In experiments on Tl2SnS3 (C2/m), the band gap is 1.44 eV (indirect).
Q: What does evGW0 give for Tl2SnS3 (#11)?
A: The calculated band gap is 1.39 eV.

Q: What does r²SCAN give for CdReF6 (P4/m)?
A: The calculated band gap is 1.89 eV.

Q: What does HSE give for Cs2PtF6 (#164)?
A: The calculated band gap is 5.07 eV.

Q: What does DD-r2SCANH with spin-orbit coupling give for Cs3NaLiF5 (Cm)?
A: The calculated band gap is 10.96 eV.

Task: estimate the HSE result for Tl2PtF6 (P-3m1).
Answer: calculated band gap 4.36 eV

In the lab, MgGeO3 (Pbca) shows an optical gap of 5.68 eV (polycrystal, 295 K, diffuse reflectance).
Task: estimate the PBE0 result for post-perovskite MgGeO3 (Cmcm).
Answer: calculated band gap 5.54 eV

Task: estimate the HSE result for Cs2AgVCl6 (#164).
Answer: calculated band gap 2.50 eV

Task: estimate the HSE result for Cd2AsCl (P-4m2).
Answer: calculated band gap 1.32 eV